formula, symmetry, case, theory, result, experiment
Na5Co2F12, #2, -, r2SCAN+U, E_form -2.6 eV atom⁻¹, -
FeGa2O4, I41/amd, -, r2SCAN+U+rVV10, mean atomic volume 10 Å³ per atom, -
Tb2O2BrCl, P4/nmm, -, rev-vdW-DF2, density 6.95 g/cm^3; ΔE vs. competing phases -7 meV per atom, -
ZrIBr, #31, -, r2SCAN+rVV10, density 5.68 g/cm^3; cohesive energy per atom 4.22 eV atom⁻¹, -
SrCo2H6, #227, -, r2SCAN, mean atomic volume 8 Å³ per atom, -
CeCo2Si2, #139, -, r2SCAN, mean atomic volume 15 Å³ per atom, volume = 15.34 Å³/atom (diffraction)
CaAlF5, Pnma, "gap: HSE06, wavelength: 589, thickness: 500", "an independent-particle absorption spectrum (r2SCAN, shifted to HSE06's gap)", Abbe coefficient 124.0, -
rutile FeF2, P42/mnm, -, r2SCAN+U, max. atomic moment 3.45 μB; μ_0M_s 0.00 T; energy of the lowest non-ferromagnetic order relative to the ferromagnetic state -19.3 meV per magnetic atom, "ordered moment = 4 μB (for Fe, 23 K); FeF2 (amorphous): saturation moment per atom = 1.3 μB (film, approximate; saturated at high field, below 21 K, magnetization)"